Computed values

- ordered ZnSe0.5Te0.5 (space group P3m1, #156): GGA-PBE θD from the mean sound velocity 234.7 K
- In6GaP5As2 (space group I4mm): r²SCAN volume 21 Å3/atom
- Al2Cs2O3S (space group R-3m, #166): PW91 volume 21 Å3/atom
- Mg2O3Zn (space group P-3m1, #164), (0001) biaxial strain, ε = -1.2%: DFT-LDA static k value 12
- anatase O2Ti: LDA+U effective mass of electrons 0.62 mₑ [measured: electron mass 1 m_e (anatase, approximate)]
- CoNi2Pd (space group P3m1, #156): GGA-PBEsol volume 12 Å3/atom
- Ba2NbPbO6 (space group P4/mmm), on the lattice of Sr2NbPbO6: vdW-DF-C09 DOS within ~0.2 eV of EF 0.083 states/eV per atom
- ordered Ge0.5Si0.5O2 (space group C2, #5), P = 6 GPa: MACE-MPA-0 (machine-learned potential) volume 14 Å3/atom
- orthorhombic tridymite (O2Si) (space group C2221, #20), +2.4% uniaxial strain parallel to [100]: non-SCC DFTB (tight binding) volume 14 Å3/atom [measured: unstrained O2Si (C2221): volume 15.08 Å³/atom (diffraction)]
- C3NTi4 (space group Pm-3m, #221): DFT-LDA volume 10 Å3/atom
- C4Ta3Ti3 (space group P3m1, #156): GGA-PBEsol DOS within ~0.2 eV of EF 0.628 states/eV per atom, spin polarisation near the Fermi level 3.55 %, largest on-site spin moment 0.210 Bohr magnetons
- CuAu-ordered Ga2PAs (space group P-4m2): GGA-PBEsol θD from the mean sound velocity 377.5 K
- ordered Sn0.5Ge0.5O2 (space group Cmmm, #65), +2% (001) biaxial strain, out-of-plane dimension fixed: GW (G₀W₀@PBE) calculated bandgap 2.1 eV
- AlAsB2P2 (space group Imm2, #44), -2% uniaxial strain parallel to [010]: vdW-DF-cx calculated bandgap 0.2 eV
- BrCl2ISr2 (space group R3m, #160): GGA-PBE harmonic average of the effective mass of holes over crystal directions 1.562 mₑ
- K4NiPt (space group R-3m, #166): GGA-PBEsol largest on-site spin moment 0.120 Bohr magnetons
- CGe3 (space group P3m1, #156): GFN1-xTB (tight binding) B0 95 GPa
- 15R-CSi, (0001) biaxial strain, ε = -1.2%: Vashishta (force field) volume 10 Å3/atom [measured: unstrained CSi (P3m1): volume 10.34 Å³/atom (diffraction)]
- Fe5Ni2 (space group C2/m, #12), (001) biaxial strain, ε = +2.4%: GGA-PBE a-axis length 17.19 Å, b 4.030 Å, lattice constant c 2.448 Å, ρ 7.915 g/cm^3, ⟨dNN⟩ 2.448 Å, shortest Fe–neighbor distance in the first coordination shell 2.448 Å
- NiSb9Sc5 (space group P4/n, #85): GGA-PBE ΔEf -0.6 eV/atom
- AgTa3 (space group P2/m, #10), using the Mo3Ag cell parameters: r²SCAN calculated bandgap 0.0 eV
- O6Sr2TiZr (space group P4/mcc, #124): PW91 volume 13 Å3/atom
- NiO9Sr3V2 (space group P-3m1, #164): PBE+U volume 12 Å3/atom
- CaCrMgO4 (space group Fmm2, #42): GGA-PBEsol (remark: not the ground state) volume 11 Å3/atom